Computed values

cubic aluminum nitride (space group F-43m), (110)-oriented surface, film 9.3 angstroms in thickness by HSE06@PBE => calculated band gap 3.9 eV [expt.: bulk AlN (zincblende, F-43m): band gap = 5.4 eV (indirect)]
triclinic ordered In$_{0.5}$Ga$_{0.5}$AlSe$_3$ (space group P1) by RPBE+D3 => calculated band gap 1.4 eV
monoclinic GaAl<sub>3</sub>As<sub>2</sub>P<sub>2</sub> (space group Pm) by GW (G₀W₀@PBE) => calculated band gap 2.0 eV
rhombohedral LiInO<sub>2</sub> (lithium indium oxide) (space group R-3m) by DFT-PBEsol => calculated band gap 2.3 eV [expt.: LiInO2 (I41/amd): optical gap = 4.0 eV (from a Tauc plot, at an unstated temperature, by diffuse reflectance, on a powder)]
YScO3 (space group P21/m), (010) surface, 5.6 Å film by DFT-PBEsol => calculated band gap 3.1 eV [expt.: YScO3 (amorphous): band gap = 6.0 eV (film)]
CdCl2 (space group R-3m), sheet, 2 layers by revPBE+D3(BJ) => calculated band gap 3.9 eV [expt.: bulk CdCl2 (R-3m): band gap = 6.4 eV (single crystal, near-normal-incidence reflectance)]
cubic Cd<sub>4</sub>H<sub>5</sub>F<sub>3</sub> (space group P-43m) by PBE+D3 => calculated band gap 0.8 eV
monoclinic Al<sub>4</sub>AsPSb<sub>2</sub> (space group Pm) by DFT-PBE => calculated band gap 0.4 eV